Simulation summary

α-trisilicon tetranitride, Ce substituting for Si (CeSi) (site 2 of 2), 1 in 12 by SCAN (remark: doubtful: it includes the strain energy of another functional's geometry) -> substitution energy 2.57 eV
MoVS2Te2 (P3m1), neutral Te vacancy (next to 3 Mo), 24-atom cell by DFT-r2SCAN -> electronic DOS in a window of about ±0.4 eV centered on the Fermi energy 0.304 states/eV per atom, spin polarisation near the Fermi level -12.54 %, total spin moment ms of the cell 3.595 μB, largest local magnetic moment (spin contribution) 0.846 μB
α-zirconium (No. 194), (0001) surface, 7.7 Å film by ADP (force field) -> γ_surf 0.89 J m-2; vs lab value: Zr (α (hcp), P63/mmc): mean surface energy 1.9 J/m²
VHf2NbC4 (Pmmm), N substituting for C (next to 4 Hf and 2 V), 12.5% N by vdW-DF-cx -> electronic DOS in a window of about ±0.4 eV centered on the Fermi energy 0.323 states/eV per atom
VTaO5 (No. 11), two-dimensional (2D) nanosheet, 2 layers by PET-OMat-S+D3(BJ) (machine-learned potential) -> cleavage energy 0.48 J m-2
WTiO5 (No. 31), (1 0 0) surface, 3.8 Å film by DFT-r2SCAN -> conduction band minimum below the vacuum level 4.23 eV
Cd2Pt (No. 225) by DFT-PBEsol -> lattice parameter a 6.339 angstrom, theoretical density 10.95 g/cm3, average nearest-neighbor distance ⟨dNN⟩ 2.745 angstrom, mean nearest-neighbour (NN) distance of cadmium for a coordination number of 4 2.745 angstrom
Pd5MgP (No. 123), Cd substituting for Mg (CdMg), 1 in 4 by DFT-PBEsol -> lattice parameter a 3.895 angstrom, lattice parameter c 6.873 angstrom, average nearest-neighbor distance at the 12-coordinate dopant site 2.812 angstrom, relative change in volume per atom 0.657 %
NaBiF6 (sodium hexafluorobismuthate) (No. 225), (0 0 1) surface, 13.0 Å film by DFT-PBEsol -> conduction band minimum below the vacuum level 7.04 eV
GeCr2SiSe6, sheet by DFT-r2SCAN -> largest local magnetic moment (spin contribution) 2.973 μB
InGaSSe (P3m1), sheet, 4 layers by PBE+D3 -> cleavage energy 0.29 J m-2
ordered W0.8Mo0.2N (No. 38) by r2SCAN+SOC -> ΔEf -0.19 eV/atom
Au4Ag, (001) film, about 7 Å thick ({110} on the underlying cubic axes), with Pt for the outermost Au by DFT-PBEsol -> work function φ 5.33 eV
Ge4Si3 (No. 8), In substituting for Ge (InGe) (site 4 of 8), 1 in 24 by DFT-PBE -> calculated energy gap between occupied and unoccupied states 0.000 eV, calculated largest eigenvalue gap in the neighborhood of the Fermi level 0.262 eV
SiGeO4 (P-421m), (100) surface, 8.7 Å film by PET-OMat-S (machine-learned potential) -> γ_surf 0.87 J m-2
Ti3F6Br5Cl (No. 5) by r2SCAN+D3(BJ)-ATM -> directional harmonic mean hole mass ⟨1/mh*⟩⁻¹ 1.212 m0
D03 AlCu3, neutral Al on the Cu site (AlCu) (next to 8 Cu), 32-atom cell by DFT-PBE -> average outward breathing displacement of the defect's nearest neighbours -0.003 angstrom, greatest distance moved by any host atom 0.037 angstrom
Ni8PtFe3 (No. 47), Co substituting for Ni (CoNi) (site 1 of 5), 6.25% Co by DFT-PBEsol -> lattice parameter a 3.563 angstrom, b 3.543 angstrom, lattice parameter c 10.53 angstrom, average nearest-neighbor distance at the 12-coordinate dopant site 2.474 angstrom, relative change in volume per atom 0.088 %
Sn2Ge5Si5 (No. 156), neutral vacant Ge site (VGe) (site 5 of 5), 36-atom cell by DFT-HSE06 (remark: doubtful: the moment doesn't fit the electron count, so bands are partly filled on this k-mesh) -> calculated energy gap between occupied and unoccupied states 0.000 eV, total spin moment ms of the cell 0.998 μB, largest local magnetic moment (spin contribution) 0.064 μB
PdPtFe6 (No. 123), Cr substituting for Fe (CrFe) (site 2 of 2), 1 in 24 by DFT-r2SCAN -> electronic DOS in a window of about ±0.4 eV centered on the Fermi energy 0.860 states/eV per atom, spin polarisation near the Fermi level -58.35 %, total spin moment ms of the cell 72.12 μB, largest local magnetic moment (spin contribution) 3.035 μB
ordered Sn0.5Ge0.5Se (No. 26), neutral vacant Se site (VSe) (next to 1 Ge and 2 Sn), 32-atom cell, from the pure elements by DFT-r2SCAN (remark: doubtful: it includes the strain energy of another functional's geometry) -> formation energy 2.37 eV
ordered InSb0.75As0.25 (No. 215), neutral vacant As site (VAs), 32-atom cell by DFT-PBE -> average outward breathing displacement of the defect's nearest neighbours 0.054 angstrom, greatest distance moved by any host atom 0.677 angstrom
Bi2Ag4Ca (No. 166), (10-10) surface, 4.2 Å film by DFT-PBE -> average nearest-neighbor distance ⟨dNN⟩ 2.876 angstrom, separation of the film's two opposite outermost atomic planes 4.669 angstrom, minimum atomic pair distance r_min 2.756 angstrom
CdO (Fm-3m), (001) surface, 7.0 Å film by WC (remark: doubtful: it includes the strain energy of another functional's geometry) -> γ_surf 0.63 J m-2; vs lab value: CdO (Fm-3m): mean surface energy 0.5 J/m² (rough surface enthalpy from heat of dissolution of powder, heat of solution calorimetry)
ordered Sc0.875Al0.125N (No. 65), Mg substituting for Sc (MgSc) (site 3 of 3), 1 in 14 by DFT (LDA) (remark: doubtful) -> substitution energy 3.26 eV
AuPd2 (No. 71) by DFT-r2SCAN (remark: doubtful) -> electronic DOS in a window of about ±0.4 eV centered on the Fermi energy 0.966 states/eV per atom
RuSnSr2O6 (No. 87) by DFT-PBE (remark: not the ground state) -> calculated energy gap 0.00 eV
Al2BAs3 (No. 156), (11-20) surface, 5.7 Å film by DFT-PBEsol -> γ_surf 0.59 J m-2
WS2 (tungsten(IV) sulfide) (No. 194), two-dimensional (2D) nanosheet, 3 layers by PBE+D3(BJ) -> conduction band minimum below the vacuum level 4.01 eV; vs lab value: WS2 (R3m): electron affinity 3.62 eV (film, 1 layer, inverse photoemission with UPS)
PtPdGe2 (Pmn21) by PET-MAD-S 1.6 (machine-learned potential) -> VRH shear modulus G 53.68 GPa, Hill-averaged Young's modulus 141.6 GPa
zincblende beryllium selenide (No. 216) by DFT-PBEsol -> lattice parameter a 5.129 angstrom; vs lab value: a = 5.139 Å (sphalerite, 298 K)
NiCdCl4 (No. 12), two-dimensional (2D) nanosheet, 2 layers by HSEsol -> net magnetic moment μ 0.33 μ_B/atom